{"compound": "cubic VRh7", "space_group": "Fm-3m", "method": "r²SCAN", "volume [Å³ per atom]": 14}
{"compound": "orthorhombic ordered SnSe0.8Te0.2", "space_group": "Immm", "method": "rev-vdW-DF2", "volume [Å³ per atom]": 29}
{"compound": "Sc4Te3SeS3", "space_group": "C2", "method": "GGA-PBEsol", "volume [Å³ per atom]": 23}
{"compound": "SrAu2Al3", "space_group": "P6/mmm", "method": "AM05", "volume [Å³ per atom]": 20}
{"compound": "tetragonal K2AuCl4", "space_group": "P4/mmm", "method": "r2SCAN+SOC", "volume [Å³ per atom]": 30}
{"compound": "Ti4PAsBiSb", "space_group": "P2/m", "method": "r²SCAN", "volume [Å³ per atom]": 19}
{"compound": "trigonal In2GaAs3", "space_group": "P3m1", "method": "PET-OMat-S (machine-learned potential)", "volume [Å³ per atom]": 28}
{"compound": "rhombohedral Hf2B", "space_group": "R3m", "method": "r²SCAN", "volume [Å³ per atom]": 16}
{"compound": "orthorhombic MgHg4SeTe4", "space_group": "Imm2", "method": "DFT-LDA", "volume [Å³ per atom]": 32}
{"compound": "Ga2AlPSb2", "space_group": "P3m1", "system": "+2% biaxial strain in the (10-10) plane", "method": "GGA-PBEsol", "volume [Å³ per atom]": 27}
{"compound": "CuAu-I-type PtMn", "method": "MACE-MPA-0 (machine-learned potential)", "volume [Å³ per atom]": 15, "experiment": "volume 14.66 Å³/atom (diffraction)"}
{"compound": "B3 magnesium telluride", "system": "-1% uniaxial strain along [001]", "method": "GGA-PBEsol", "volume [Å³ per atom]": 33, "experiment": "unstrained MgTe (P63mc): volume 32.42 Å³/atom (diffraction)"}